Calculated properties

## orthorhombic ordered Si0.125Ge0.875 (Pmm2, no. 25)
PBE results
ρ: 4.745 g/cc
nearest-neighbor distance averaged over all atoms: 2.463 Å
lattice constant a: 4.042 Å
b-axis length: 13.30 Å
cell parameter along the c axis: 6.984 Å
mean Si-site bond distance (CN = 4): 2.440 Å

## hexagonal TaSb (tantalum antimonide) (P63/mmc, no. 194)
PET-OMat-S (machine-learned potential) results
remark: without LO-TO splitting
highest optical phonon frequency at Γ: 169 cm^-1

## hexagonal InB5N6 (P-62m, no. 189), external pressure of 6 GPa
r2SCAN+D3(BJ) results
lattice constant a: 4.609 Å
cell parameter along the c axis: 6.024 Å
ρ: 3.789 g/cc
nearest-neighbor distance averaged over all atoms: 1.504 Å
shortest B–X distance (X in the first shell): 1.384 Å
maximum distance from B to its first-shell neighbors: 1.538 Å

## monoclinic NbTi3O8 (niobium titanium oxide) (C2/m, no. 12), biaxially strained by +1.2% in the (001) plane
PBE results
remark: doubtful
density of states within about 0.4 eV of the Fermi energy: 0.364 states/eV per atom

## WC-type tantalum carbide (P-6m2, no. 187)
PBE results
E_form: -0.2 eV per atom
experiment: TaC (Fm-3m): formation enthalpy = -146.5 kJ/mol (298 K)

## orthorhombic In2Ga2PBi3 (Pmm2, no. 25)
PBEsol results
ρ: 6.819 g/cc
nearest-neighbor distance averaged over all atoms: 2.618 Å
lattice constant a: 4.437 Å
b-axis length: 8.897 Å
cell parameter along the c axis: 6.336 Å
mean first-shell distance at the Ga site: 2.402 Å

## W3S4Se2, 2D slab
LDA results
hole conductivity effective mass (directional harmonic mean): 0.452 mₑ

## trigonal Ga6P5As (P3m1, no. 156), biaxially strained by +2% in the (0001) plane
GFN1-xTB (tight binding) results
strain energy: 8.258 meV per atom
half-trace of the in-plane stress tensor (compression negative): 2.792 GPa

## cubic Ag-Pt compound Ag3Pt (Pm-3m, no. 221)
r²SCAN results
density of states within about 0.2 eV of the Fermi energy: 0.258 states/eV per atom
Fermi velocity averaged over the Fermi surface: 9.386 10⁵ m/s

## tetragonal CuSnO2 (copper tin oxide) (P4mm, no. 99)
MS2 results
remark: doubtful
density of states within about 0.2 eV of the Fermi energy: 0.336 states/eV per atom
Fermi velocity averaged over the Fermi surface: 4.002 10⁵ m/s

## monoclinic ordered MoS1.5Se0.5 (P21/m, no. 11)
PBE+D3(BJ) results
energy relative to the Pmm2 ordering: -0.320 meV per atom

## orthorhombic ordered Ge0.25Si0.75O2 (Cmmm, no. 65), biaxially strained by -1.5% in the (001) plane
PBE results
conduction-band effective mass: 0.43 mₑ

## 2H-AuAlO2 (P63/mmc, no. 194), biaxially strained by -1% in the (0001) plane
PBE+D3 results
calculated band gap Eg: 0.6 eV

## monoclinic CuZn5O6 (copper zinc oxide) (Cm, no. 8)
PBE results
mean Cu-site bond distance (CN = 4): 1.999 Å

## C15 MgZn2 (Fd-3m, no. 227), Fd-3m symmetry before optimization
PBEsol results
E_form: -0.1 eV per atom
experiment: MgZn2 (P63/mmc): formation enthalpy = -32.7 kJ/mol (298 K, tin solution calorimetry)

## orthorhombic ZnSiO3 (zinc metasilicate) (Imm2, no. 44), biaxially strained by +1.2% in the (100) plane
MACE-MPA-0 (machine-learned potential) results
V/N: 9 Å³ per atom
experiment: unstrained ZnSiO3 (C2/c): volume = 11.05 Å³/atom (diffraction)

## BaNiO3-type barium titanium sulfide
PBE results
V/N: 23 Å³ per atom
experiment: volume = 22.92 Å³/atom (diffraction)

## orthorhombic Cu-Ga-Al compound CuGaAl (Fmmm, no. 69)
LDA results
E_form: -0.1 eV per atom

## trigonal ordered CdS0.5Se0.5 (P3m1, no. 156), external pressure of 1 GPa
Stillinger-Weber (force field) results
remark: without LO-TO splitting
highest optical phonon frequency at Γ: 368 cm^-1

## monoclinic InScAlN3 (indium scandium aluminum nitride) (Cm, no. 8), in the unit cell of InGaAlN3
PBE results
conduction-band effective mass: 0.29 mₑ

## HfZr5N6 (C2/m)
MACE-MPA-0 (machine-learned potential) results
V/N: 12 Å³ per atom

## orthorhombic ordered Ge0.75Si0.25O2 (Immm, no. 71), under uniaxial strain of -3.6% in the [100] direction, other dimensions fixed
PET-OMat-S+D3(BJ) (machine-learned potential) results
strain energy: 22.25 meV per atom
uniaxial stress σ (positive in tension): -22.52 GPa

## orthorhombic FeB (iron monoboride) (Pnma, no. 62), +1.2% strain applied along the [010] axis
PBEsol results
lattice constant a: 5.275 Å
b-axis length: 2.976 Å
cell parameter along the c axis: 3.949 Å
ρ: 7.142 g/cc
nearest-neighbor distance averaged over all atoms: 1.957 Å
shortest B–X distance (X in the first shell): 1.806 Å
experiment: FeB (Pnma): a = 5.501, b = 2.948, c = 4.06 Å (powder X-ray diffraction, on the paper's own axes); unstrained FeB (Pnma): density = 6.75 g/cm³

## cubic Ni (nickel) (Im-3m, no. 229)
WC results
remark: doubtful: it includes the strain energy of another functional's geometry
ΔE vs. FCC: 102.5 meV per atom